Within GGA-PBEsol, Ca3Na3P2Sb (space group P-62m, no. 189) (remark: doubtful) is found to have a one-third of the trace of the high-frequency dielectric tensor of 8.915 and a zero-frequency electronic refractive index (directional average) of 2.986.

SSe5Zr3 (space group P3m1, no. 156) ((0001)-plane biaxial strain: +2%) was studied in DSH, where its calculated lowest direct bandgap equals 1.787 eV.

Bi2S3SbSc6 (space group C2/m, no. 12) (uniaxial strain ε = -1.6% along [010]) was studied in HSE, where its calculated bandgap equals 0.00 eV.

Within optB88-vdW, Cl6GeHg (space group R-3, no. 148) is found to have an enthalpy of formation of -0.83 eV per atom.

Within r²SCAN+D3(BJ), β-V2O5 (space group P21/m) is found to have a calculated lowest direct bandgap of 2.117 eV. Experiment gives V2O5 (Pmmn) a smallest direct gap of 2.3 eV (powder, diffuse reflectance).

Within r²SCAN, Ir2PdZn3 (space group P4/mmm, no. 123) is found to have a unit cell dimension a of 3.017 Å, a lattice constant c of 8.988 Å, a mass density of 13.94 g cm⁻³, an average nearest-neighbor distance ⟨dNN⟩ of 2.597 Å and an average bond length from Pd to its 14 closest atoms of 2.793 Å.

Ca3GeS8Sr3 (space group R-3m, no. 166) was studied in GGA-PBEsol, where its directionally averaged hole effective mass (harmonic mean) equals 0.531 m₀, its arithmetic mean of the Voigt and Reuss shear moduli equals 32.27 GPa, its VRH-averaged elastic modulus E equals 80.27 GPa, its elastic stiffness constant C11 equals 90.80 GPa and its elastic stiffness constant C12 equals 29.15 GPa.

Within LDA (VWN), hcp Al (space group P6_3/mmc, no. 194) (uniaxial strain ε = -1.6% along [0001]) is found to have a density of states N(E) averaged over approximately EF ± 0.2 eV of 0.406 states/eV per atom and an average Fermi velocity of 15.06 10⁵ m/s.

BiBr3 (space group C2/m) (+1% biaxial strain in the (001) plane, other dimensions held) was studied in rVV10, where its E_strain equals 0.705 meV per atom and its average in-plane normal stress (+ tensile, − compressive) equals 0.304 GPa.

Within r²SCAN+SOC, AlNbTa (space group Imma, no. 74) (using the NbWAl cell parameters) is found to have a density of states N(E) averaged over approximately EF ± 0.2 eV of 0.661 states/eV per atom.

Within MACE-MPA-0 (machine-learned potential), Ag2Cu3Pt (space group P-6m2, no. 187) is found to have an enthalpy of formation of 0.04 eV per atom.

Within r²SCAN, CdZn3Se3Te (space group P3m1) is found to have a unit cell dimension a of 4.137 Å, a lattice constant c of 13.81 Å, a mass density of 5.460 g cm⁻³ and an average nearest-neighbor distance ⟨dNN⟩ of 2.514 Å.

O8Sr6Zr (space group Fm-3m, no. 225) (under 4 GPa) was studied in r²SCAN (remark: without LO-TO splitting), where its ω_max(Γ) equals 583 cm⁻¹.

Within DFT-LDA, NaCeOsH6 (space group F-43m) (at 8 GPa) is found to have a total magnetic moment per atom of 0.11 μB/atom.

Ag2AsO8PSr2 (space group Amm2, no. 38) was studied in r²SCAN (remark: doubtful), where its directionally averaged hole effective mass (harmonic mean) equals 1.781 m₀.

ordered In0.75Al0.25Sb0.5As0.5 (space group C2, no. 5) was studied in GGA-PBEsol, where its mean atomic volume equals 29.7 Å^3/atom.